1. MgGeAs2 (I-42d): r²SCAN+rVV10 volume 24.4 Å³ per atom
2. Sc5Se4 (120) surface (I4/m): r2SCAN meta-GGA surface energy 0.64 J/m²
3. CuNbO3 (R3c): HSEsol net magnetic moment 0.00 μB per atom
4. Ti8CN7 (Fm-3m), without spin polarization: r2SCAN meta-GGA density 5.36 g/cm³, cohesive energy 6.75 eV/atom, states at Fermi level 0.381 per eV per atom
5. Y5CuTe4 (I4/m): HSE06 hybrid DFT net magnetic moment 0.00 μB per atom
6. Ba2ThHf6O16 (R-3): r2SCAN meta-GGA density 8.98 g/cm³, energy above competing phases 97 meV/atom, cohesive energy 7.44 eV/atom
7. MgO (Pm-3m): r²SCAN+rVV10 volume 9.0 Å³ per atom [experimental value: MgO (Fm-3m): volume 9.44 Å³/atom (diffraction)]
8. Pb3SnO5 (100) surface (P21): r²SCAN+rVV10 surface energy 0.53 J/m²
9. AsN9 (P21/c), (100) surface: r²SCAN+rVV10 surface energy 0.19 J/m²
10. ZnSc3N2 (P63/mmc): r2SCAN meta-GGA energy of the cheapest swap of two unlike atoms 2.50 eV
11. Hf3SnO8 (P2): HSE06 hybrid DFT static dielectric constant 17.8 [experimental value: Hf3SnO8 (alloy, Pbcn): static permittivity 13 (dielectric measurement)]
12. TmFe3Si2 (11-21) surface (P6/mmm): r2SCAN meta-GGA work function 3.89 eV